Simulation summary

Crystal, Symmetry, System, Theory, Result, expt.
VRuOsGa, F-43m, -, "phonons alone in PBEsol, at 300 K", electronic mean free path ℓ at T = 300 K 11.8 nm, -
HfBa₂O₄, Pnma, -, r2SCAN meta-GGA, volume per atom 21.4 Å^3/atom, -
K₂O, P-62m, -, HSE06+D3, magnetic moment 0.00 μ_B/atom, -
VBO4, I41/amd, -, r2SCAN meta-GGA, computed band gap 1.34 eV, -
TlYSe2, P63/mmc, -, r²SCAN+rVV10, hole effective mass in the heaviest direction 0.46 m_e; separation ΔE between the top valence band and the next lower band at the hole band edge 0.98 eV; closest approach in energy of the next band to the lowest conduction band in the vicinity of the CBM 0.08 eV; minimum energy spacing between the highest and second-highest valence bands near the band edge 0.85 eV; magnitude of the exchange splitting of the conduction band edge 0.00 eV; energy separation between the VBM and the opposite-spin valence band edge 0.00 eV, -
Ag3Sn, I4/mmm, -, r2SCAN meta-GGA, volume per atom 18.9 Å^3/atom, Ag3Sn (Pmmn): volume 18.49 Å³/atom (diffraction)
W₃SnO₉, P6/mmm, -, r2SCAN meta-GGA, volume per atom 13.8 Å^3/atom, -
hexagonal GaInO₃, -, -, "a calculation of effective masses (r²SCAN on HSE06's structure, without spin-orbit coupling)", "mean hole effective mass mh* 2.65 m_e; electron DOS mass 0.23 m_e; smallest principal value of the conduction-band effective mass tensor 0.22 m_e; largest principal value of the conduction-band effective mass tensor 0.23 m_e; CB to CB+1 separation ΔE at the CBM k-point 2.34 eV; m*_DOS,h 7.90 m_e", -
Li3Pd2Pt, P-3m1, -, r2SCAN meta-GGA, magnetic moment 0.00 μ_B/atom, -
V₂CaO₆, C2/m, -, r2SCAN meta-GGA, high-frequency dielectric constant ε∞ 3.92, -
titanite-type TiCaGeO₅, P2₁/c, non-spin-polarized, r2SCAN meta-GGA, volume per atom 12.1 Å^3/atom, -
LaNaS₂, R-3m, -, r²SCAN+rVV10, magnetic moment 0.00 μ_B/atom, -
ordered K₀.₅Li₀.₅O, P6₃/mmc, -, HSE06 hybrid DFT, computed band gap 3.51 eV, -
CrAuS₄, P2/m, -, HSE06 hybrid DFT, formation enthalpy -0.40 eV per atom, -
Sn₄Ni₃Pa₃, I-43d, -, r2SCAN meta-GGA, formation enthalpy -0.52 eV per atom, -
RuSbS, P21/c, -, r2SCAN meta-GGA, formation enthalpy -0.54 eV per atom, -
AlZnSbS, R3m, -, r²SCAN+rVV10, formation enthalpy -0.53 eV per atom, -
ordered Cs₀.₆Na₀.₄H, I4/mmm, -, r²SCAN+rVV10, magnetic moment 0.00 μ_B/atom, -
RePS, Pmn21, -, vdW-DF3-opt2, volume per atom 15.2 Å^3/atom, -
SnCaSb₂Br₄, P2₁/m, -, r²SCAN+rVV10, crystallographic density Dx 4.43 g/cm3; energy above the lowest-energy combination of other phases 47 meV per atom; cohesive energy of the solid 3.28 eV per atom, -
MgBi₂GeTe₅, P3m1, -, r2SCAN meta-GGA, volume per atom 32.2 Å^3/atom, -
ScHo₃O₆, R-3, -, r2SCAN meta-GGA, static dielectric constant ε0 12.7, -
BiPbRh₄, F-43m, -, r2SCAN meta-GGA, formation enthalpy 0.17 eV per atom, -
lautite (CuAsS), -, -, r²SCAN+D4, nuclear quadrupole resonance frequency of arsenic-75 67.5 MHz, -